Simulation summary

Compound & Space group & Case & experiment & Functional & Atomic volume [Å3/atom] \\
\hline
GeO$_{8}$SiSn$_{2}$ & P2/m & +3% biaxial strain in the (001) plane & - & PBEsol & 10.6 \\
Mg$_{2}$O$_{6}$SnTi & P4/mmm & at 3 GPa & - & PBEsol & 11.7 \\
CdSSeZn & Pmc2$_{1}$ & +1.2% uniaxial strain along [010] & - & PBEsol & 23.5 \\
CdHgS$_{4}$Zn$_{2}$ & Cm & - & - & PET-OMat-S+D3(BJ) (machine-learned potential) & 22.4 \\
B2 RuAl & Pm-3m & - & volume = 13.39 Å³/atom (diffraction) & r2SCAN & 13.3 \\
Ga$_{2}$NP & P-6m2 & - & - & PBE+D3(BJ) & 19.6 \\
Ta4WC5 & I4/m & +1.5% uniaxial strain along [001] & - & PET-OMAD-S (machine-learned potential) & 10.9 \\
MoZr2CN2 & P3m1 & at 6 gigapascals & - & PBE & 11.4 \\
GaInS$_{3}$ & R32 & -0.8% biaxial strain in the (0001) plane & - & PBEsol & 19.7 \\
CuSe$_{3}$ & P4/mmm & - & - & PBEsol & 20.9 \\
Ge$_{5}$Se$_{2}$SnTe$_{4}$ & Cm & -2% uniaxial strain along [001] & - & PET-OMat-S (machine-learned potential) & 27.3 \\
TaNbP2 & Pc & -0.75% biaxial strain in the (001) plane & - & PBEsol & 15.4 \\
O$_{5}$RuW & Amm2 & - & - & PBE & 13.2 \\
C$_{4}$FeY$_{2}$ & Ibam & - & - & PBE & 13.0 \\
AsGa$_{2}$P & P3m1 & -1% biaxial strain in the (10-10) plane & - & PET-OMat-S (machine-learned potential) & 22.0 \\
O$_{3}$PbZr & Cmcm & - & O3PbZr (Pbam): volume = 14.25 Å³/atom (300 K, diffraction) & PBEsol & 13.9 \\
CO$_{2}$ & P6$_{2}$22 & - & CO2 (Pa-3): volume = 14.82 Å³/atom (150 K, diffraction) & AM05 & 8.2 \\
YErFe2O6 & Pmc21 & - & - & PBE+U & 11.4 \\
cubic Mg$_{2}$Sn & - & - & volume = 25.80 Å³/atom (diffraction) & PBE & 26.3 \\
Cd3S2Se & P-3m1 & - & - & LDA & 20.3 \\
La3Ni8Si6 & Fmmm & - & - & PBE & 15.4 \\
O$_{4}$TiV & P-42$_{1}$m & - & - & PBE & 10.3 \\
GeLi$_{2}$PbS$_{4}$ & P-42$_{1}$m & - & - & PBEsol & 21.7 \\
RuIrNi2Si8 & P4/mmm & - & - & PET-OMat-S (machine-learned potential) & 14.4 \\